Calculated properties

Crystal  Symmetry  System  Functional  V/N [Å³/atom]  expt.
AgCu2Ge  F-43m  at 6 GPa  PET-OMat-S (machine-learned potential)  14  -
ordered GaP0.5As0.5  No. 156  +3% equibiaxial strain in (0001)  LDA  22  -
HfMgO3  No. 140  -  PBE  12  -
ordered Sc0.5Ga0.5N  No. 166  +0.5% equibiaxial strain in (0001)  PBEsol  10  -
Cd2Hg2SeSTe2  Pmm2  -  PBEsol  30  -
NbTaCN  No. 8  uniaxially strained by -1.2% along [100]  PBE  11  -
Ge5Si7  No. 156  uniaxially strained by -1% along [1-100]  PET-OMAD-S (machine-learned potential)  21  -
4H-SnSe2  P63mc  -  PBE+D3(BJ)  26  SnSe2 (P-3m1): volume 25.73 Å³/atom (diffraction)
GaSbAs2  No. 115  -  PET-OMAD-S (machine-learned potential)  27  -
ordered Ge0.2Si0.8  No. 166  uniaxially strained by -1.5% along [1-100]  Tersoff (force field)  20  -
HgZnSiSe4  I-4  -  PBE  27  -
Ru5Pt3  P-6m2  +1% biaxial strain in the (0001) plane  r2SCAN  14  -
SnAl2SrO6  No. 121  under 2 GPa pressure  PBEsol  10  -
VNb3Ta2N6  No. 156  P3m1 ordered phase, 0% dissimilar pairs  PBEsol  10  -
FeCaF5  No. 14  -  PBE+U  15  volume 14.11 Å³/atom (diffraction)
SnSi2Ge3  Cm  Cm order  PET-OMat-S (machine-learned potential)  24  -
Al3NP2  No. 156  +1.5% equibiaxial strain in (0001)  SevenNet-l3i5+D3(BJ) (machine-learned potential)  17  -
Sn2CuAg5  No. 25  -2% equibiaxial strain in (100)  PBEsol  17  -
Hf3ZrC4  Cmmm  -1.5% uniaxial strain along [100]  PBEsol  12  -
ordered In0.5Al0.5Sb  No. 8  -1% equibiaxial strain in (100)  PET-OMat-S (machine-learned potential)  26  -
Zn2MgO3  No. 156  +3% equibiaxial strain in (10-10)  PBEsol  12  -
BiMn  No. 194  under 3 GPa pressure  PBEsol  21  BiMn (P63/mmc) at ambient pressure: volume 24.50 Å³/atom (diffraction)
HfWSe2Te2  No. 187  uniaxially strained by -1% along [11-20]  PBE+D3(BJ)  23  -
CoNi2B3  Amm2  -  SevenNet-l3i5 (machine-learned potential)  8  -
CdHgSSe  P3m1  -  PBE  28  -
NaTiSSe  Pmm2  +2% biaxial strain in the (001) plane  LDA  25  -
SnCsBrI2 perovskite  No. 123  -  PET-MAD-S 1.6 (machine-learned potential)  45  -
Cu2Ni2Ir  No. 139  -  PET-OMat-S (machine-learned potential)  12  -
ordered Sn0.375Si0.125Ge0.5  No. 156  uniaxially strained by +1% along [0001]  PET-MAD-S 1.6 (machine-learned potential)  27  -
ZnHgMgTe3  No. 44  -  PET-OMAD-S (machine-learned potential)  32  -
Sc4YN5  No. 166  -4.5% equibiaxial strain in (0001)  PET-OMAD-S (machine-learned potential)  11  -
zincblende CdTe  -  -  revPBE+D3(BJ)  34  volume 34.01 Å³/atom (diffraction)